First-principles data

compound  symmetry  method  remark  result  experiment
Sr3PdGa10O20  C2/m, monoclinic  r2SCAN meta-GGA  -  average QTAIM charge of Sr 1.68 e; average QTAIM charge of Pd 1.51 e; average QTAIM charge of Ga 1.95 e; average QTAIM charge of O -1.30 e  -
NpSCl  Pmmn  r2SCAN+rVV10  -  conduction-band effective mass 7.30 mₑ  -
BaAg2Ga2  I4/mmm, tetragonal  r2SCAN meta-GGA  -  ε″ (interband, 0.5 eV) 42; ε″ (interband, 0.75 eV) 28; ε″ (interband, 1 eV) 31; ε″ (interband, 1.25 eV) 27; ε″ (interband, 1.5 eV) 24; ε″ (interband, 2 eV) 14  -
FrMgVF6  Imma  r2SCAN+U  -  dNN(V–F) 1.91 Å; dNN(Mg–F) 1.94 Å; dNN(Fr–F) 3.13 Å  -
Zn5Al2  P4/mbm, tetragonal  r2SCAN meta-GGA  -  L* value 94; a* coordinate in CIELAB color space 0.00; b* (CIELAB color) 0.00; CIE 1976 a,b chroma 1  -
Mg3Zr2Ga3  Pmmm, orthorhombic  r2SCAN meta-GGA  -  ε″ (interband, 3 eV) 15; ε″ (interband, 5 eV) 11  -
C3H6KO7P  P2_12_12_1, orthorhombic  r2SCAN+rVV10  -  effective mass of holes in the a direction 5.4 mₑ  -
LaAgAl3  Cmcm, orthorhombic  r2SCAN meta-GGA  -  elastic stiffness constant C11 115 GPa; elastic stiffness constant C12 77.3 GPa; elastic stiffness constant C13 62.2 GPa; elastic stiffness constant C22 114 GPa; elastic stiffness constant C23 47.4 GPa; elastic stiffness constant C33 127 GPa  -
SrAu6Al  P4/mmm, tetragonal  r2SCAN meta-GGA  -  main component Vzz of the EFG tensor at Sr 4.68 ×10²¹ V/m²; (Vxx − Vyy)/Vzz at the Sr site 0.00; absolute value of eQV_zz/h at the strontium nucleus 34.5 MHz; position of the highest-frequency peak in the strontium NQR spectrum 5.75 MHz; main component Vzz of the EFG tensor at Al -0.14 ×10²¹ V/m²; (Vxx − Vyy)/Vzz at the Al site 0.00  -
K2PaU3O12  R-3m  r2SCAN meta-GGA  -  ΔEf -3.23 eV/atom  -
SrAg2SiS4  I222, orthorhombic  HSE06 hybrid DFT  -  calculated minimum vertical gap between the valence and conduction bands 2.14 eV; calculated E_gap with SO coupling 1.71 eV  SrAg2SiS4 (tetragonal Ag2BaGeS4 type, I-42m): band gap = 2.08 eV (powder, diffuse reflectance)
G-phase Hf6Co7Al16  -  r2SCAN meta-GGA  -  N_5d(EF) of Hf in states/(eV·Hf atom) 0.88; N_3d(EF) of Co in states/(eV·Co atom) 0.86; N_3p(EF) of Al in states/(eV·Al atom) 0.23  -
La3Rh2(CN)2N  I4/mmm, tetragonal  r2SCAN meta-GGA  -  width of the hyperbolic region 0.00 eV; average interband ε₂ between 800 and 2500 nm 9.9  -
Fr2VSe2S  C2/m, monoclinic  r2SCAN+rVV10  -  mean Bader basin volume V_Bader of Fr 44.2 Å3; mean Bader basin volume V_Bader of V 10.9 Å3; mean Bader basin volume V_Bader of Se 44.1 Å3; mean Bader basin volume V_Bader of S 32.9 Å3  -
NaHoSe2  R-3m, rhombohedral  HSE06 hybrid DFT  4f levels left out  calculated electronic band gap 2.64 eV  -
AgSc5Se8  F-43m, cubic  r2SCAN+rVV10 shifted to the HSE06 gap  -  static refractive index n(0) 2.68; ion-clamped dielectric constant 7.19; RI at 589 nm 3.01; threshold energy for direct absorption of 1 per micrometer 2.37 eV; calculated blueshift of the absorption onset from the bandgap 0.29 eV; threshold energy for direct absorption of 10 per micrometer 2.97 eV  -
Ti2Fe2Pt2GaAl  P-4m2, tetragonal  r2SCAN meta-GGA  -  bulk modulus B0 176 GPa  -
Ca2SnTe4  Pnma, orthorhombic  r2SCAN+rVV10  -  average QTAIM charge of Ca 1.48 e; average QTAIM charge of Sn 0.85 e; average QTAIM charge of Te -0.95 e  -
La2CuZnAs2O2  P-4m2, tetragonal  r2SCAN meta-GGA  -  La 5d PDOS per atom integrated over occupied states 1.4; lanthanum 5d band centre (filled states only, Fermi level at zero) -3.73 eV; La 4f PDOS per atom integrated over occupied states 0.2; lanthanum 4f band centre (filled states only, Fermi level at zero) -2.75 eV; Cu 3d PDOS per atom integrated over occupied states 9.7; copper 3d band centre (filled states only, Fermi level at zero) -2.69 eV  -
SrHoCuS3  Cmcm, orthorhombic  r2SCAN meta-GGA  -  conduction-band effective mass 0.62 mₑ  -
HfZnGa  P-6m2, hexagonal  r2SCAN meta-GGA  -  shear modulus 85.8 GPa; elastic modulus (E) 211 GPa; Poisson's ratio σ 0.23; density 10.5 g/cm^3; bulk modulus (K) 128 GPa; universal anisotropy 0.31  -
C12H18MoN6O3  R-3, rhombohedral  r2SCAN+rVV10  -  in-plane (ab) electron effective mass 17 mₑ; electron effective mass along [001] 10 mₑ  -
Zr2TaAl  P4/mmm, tetragonal  r2SCAN meta-GGA  -  ε″ (interband, 0.5 eV) 46; ε″ (interband, 0.75 eV) 32; ε″ (interband, 1 eV) 27; ε″ (interband, 1.25 eV) 21; ε″ (interband, 1.5 eV) 22; ε″ (interband, 2 eV) 19  -
Rb5CuAs2  P6_3/mmc, hexagonal  r2SCAN+rVV10  -  conduction-band effective mass 0.26 mₑ  -